Computed values

DFT-PBEsol run on Rb₂KTaO₈ [I4̄2m, #121] (remark: doubtful) finished: orientationally averaged effective hole mass (harmonic average) = 3.881 m_0
r2SCAN+rVV10 run on GeBi3SbSe7 [P3m1], neutral Sb-on-Se antisite (site 5 of 7), 36-atom cell finished: average displacement of first-nearest-neighbor atoms away from the defect site = 0.017 Å, largest atomic shift in the host crystal = 0.083 Å
DFT-PBEsol run on hexagonal TaSi₂, (0001) face, film 11.0 angstroms in thickness (remark: doubtful: it includes the strain energy of another functional's geometry) finished: specific surface energy = 2.65 J m⁻²
DFT-PBE run on TaMoSe₄, neutral molybdenum vacancy (V(Mo)) in a sheet, supercell of 36 atoms finished: DOS near EF (about ±0.4 eV) = 0.521 states/eV per atom
DFT-PBEsol run on ZrWC₂ [P6̄m2, #187] finished: formation enthalpy = -0.47 eV per atom
RPBE run on AgNiIn [I4mm], (100) surface, 6.3 Å film finished: specific surface energy = 0.73 J m⁻²
r2SCAN+rVV10 run on Ga₃As₂P [I4̄m2, #119], silicon incorporated on the arsenic sublattice (Si(As)), substituted fraction x = 1/10 finished: calculated largest eigenvalue gap in the neighborhood of the Fermi level = 1.374 eV, calculated HOMO-LUMO gap = 0.000 eV
r2SCAN+D3(BJ)-ATM run on Cs₆InAs₃ [P2₁/m, #11], mercury incorporated on the indium sublattice (Hg(In)), substituted fraction x = 1/4 finished: net μ_spin per cell = 1 μ_B, max. atomic spin moment ms = 0.178 μ_B
revPBE run on InSn [P6₃/mmc, #194], (101̄0) face, film 12.0 angstroms in thickness finished: DOS near EF (about ±0.2 eV) = 0.571 states/eV per atom
MACE-MPA-0+D3(BJ) (machine-learned potential) run on Cd₄HgTe₅ [Imm2, #44], (100) face, film 7.0 angstroms in thickness finished: specific surface energy = 0.32 J m⁻²
DFT-PBE run on HfSSe, sheet finished: calculated bandgap = 0.68 eV
HSE06@PBE run on In₂SbI [P6₃mc, #186], ultrathin sheet, 2L (remark: doubtful) finished: electron affinity = 3.75 eV
DFT-PBEsol run on Mg₃SbBi [P3m1, #156], -0.8% biaxial strain in the (0001) plane finished: lattice parameter along the a axis = 4.566 Å, cell parameter along the c axis = 7.294 Å
DFT (LDA) run on HfTe₂ [P3̄m1, #164], ultrathin sheet, 3L finished: electron work function = 4.97 eV
DFT-PBE run on Co₃NiCu [Imm2, #44] finished: lattice parameter along the a axis = 2.496 Å, unit cell dimension b = 3.538 Å, cell parameter along the c axis = 12.55 Å, density = 8.963 g/cm³, mean nearest-neighbour (NN) spacing = 2.453 Å, minimum interatomic distance = 2.410 Å
DFT-PBEsol run on Zr2GaBi [Amm2], (010) surface, 3.9 Å film finished: DOS near EF (about ±0.2 eV) = 1.311 states/eV per atom
GFN1-xTB (tight binding) run on Ge₇Si₅ [C2, #5], gallium incorporated on the silicon sublattice (Ga(Si)) (next to 2 Ge and 2 Si), doped with 6.67% gallium finished: calculated HOMO-LUMO gap = 0.000 eV
DFT-PBE run on Si₂C [C222₁, #20], (010) face, film 7.3 angstroms in thickness (remark: doubtful: the cells may differ in a second way, such as a distortion that only some of them made, so their differences needn't come from the stated change) finished: DOS near EF (about ±0.2 eV) = 0.226 states/eV per atom
DFT (r2SCAN) run on TiNbGa2 [Pmmm], (110) surface, 11.4 Å film finished: calculated bandgap = 0.00 eV
SevenNet-l3i5 (machine-learned potential) run on Hf₂ZrTa₃N₆ [P3m1, #156], phosphorus incorporated on the nitrogen sublattice (P(N)) (site 6 of 6), substituted fraction x = 1/24 finished: substitutional energy = 2.17 eV
MACE-MPA-0 (machine-learned potential) run on Rb4PtPdC4 [P-3m1] finished: atomic volume = 25.8 Å³/atom
vdW-DF run on Be2YTaSi2 [P-3m1], neutral Ta vacancy, 24-atom cell, from the pure elements (remark: doubtful: it includes the strain energy of another functional's geometry) finished: energy of formation = 2.35 eV
DFT-PBE run on C49 TiSi₂ [Cmcm, #63], (001) face, film 3.6 angstroms in thickness finished: mean nearest-neighbour (NN) spacing = 2.452 Å, z_max − z_min of the slab's atomic positions = 2.020 Å, minimum interatomic distance = 2.365 Å
PET-OMat-S (machine-learned potential) run on In2Ga4P3As3 [Cm] finished: formation enthalpy = -0.31 eV per atom
PET-MAD-S 1.6 (machine-learned potential) run on HfZr2TiN4 [Pmm2], neutral Zr vacancy (site 1 of 2), 32-atom cell, from the pure elements finished: energy of formation = 4.81 eV
PBEsol+D3(BJ) run on Mg₂ZnO₃ [Immm, #71] finished: calculated largest eigenvalue gap in the neighborhood of the Fermi level = 2.900 eV, calculated HOMO-LUMO gap = 2.900 eV
PBE+D3(BJ) run on TaIrTe4 [Pmn21], sheet, 2 layers finished: cleaving energy = 0.62 J m⁻²
optB86b-vdW run on rhombohedral Bi, (101̄1) face, film 11.3 angstroms in thickness (remark: doubtful) finished: DOS near EF (about ±0.2 eV) = 0.189 states/eV per atom
DFT-PBEsol run on orthorhombic MgSiN2 [Pna21], B substituting for Si, 25% B finished: calculated largest eigenvalue gap in the neighborhood of the Fermi level = 3.732 eV, calculated HOMO-LUMO gap = 0.000 eV [lab value: undoped MgSiN2 (Pna21): band gap = 5.6 eV (X-ray emission and absorption)]
DFT-PBEsol run on lautite (CuAsS), neutral interstitial sulfur (Sᵢ), supercell of 24 atoms finished: DOS near EF (about ±0.4 eV) = 0.101 states/eV per atom
DFT-PBE run on Zn₄TeS₃ [P4̄3m, #215] (remark: doubtful) finished: static relative permittivity = 10.5
DFT-PBE run on NbAs₂ [C2/m, #12] finished: lattice parameter along the a axis = 9.439 Å, unit cell dimension b = 3.411 Å, cell parameter along the c axis = 7.867 Å [lab value: a = 9.354, b = 3.381, c = 7.799 Å (on the paper's own axes)]